sillimanite (Al2SiO5) [Pnma] by DFT-PBEsol => computed minimum direct band gap 5.242 eV [lab value: band gap 9.1 eV (single crystal, XPS valence edge plus core-level electron energy loss onset)]
CuAu-ordered Ga2AsSb [P-4m2] by PET-OMat-S (machine-learned potential) => E_form -0.21 eV atom⁻¹
SnZnNiMn [P4mm] by DFT-PBE => ρ 8.164 g cm⁻³, average nearest-neighbor distance 2.621 angstrom, lattice parameter along the a axis 3.050 angstrom, length of lattice vector c 6.512 angstrom, average Mn-site bond length (13 nearest neighbors) 2.873 angstrom
In₆As₅N [P31m] by PET-OMat-S+D3(BJ) (machine-learned potential) => lowest zone-center optical phonon frequency (negative if imaginary) 39.71 cm-1
SnHfS₃Se [P3m1], +2.4% uniaxial strain along [1-100], other dimensions held by DFT-PBE => electron effective mass m* 0.48 m0
CuW [Pm3̄m] by DFT-PBEsol => density of states N(E) averaged over approximately EF ± 0.2 eV 1.073 states/eV per atom, Fermi-surface average of vF 4.014 10⁵ m/s, E − E(CuPt-type) 187.3 meV atom⁻¹
Al₃In₃Ag₂Co₂ [Pm], -4.5% biaxial strain in the (001) plane, other dimensions held by PET-OMat-S (machine-learned potential) => strain energy 54.18 meV atom⁻¹, average of the two in-plane principal stresses (tension taken as positive) -11.80 GPa
SiGa [I4̄m2] by PW91 => density of states N(E) averaged over approximately EF ± 0.2 eV 0.404 states/eV per atom, Fermi-surface average of vF 12.04 10⁵ m/s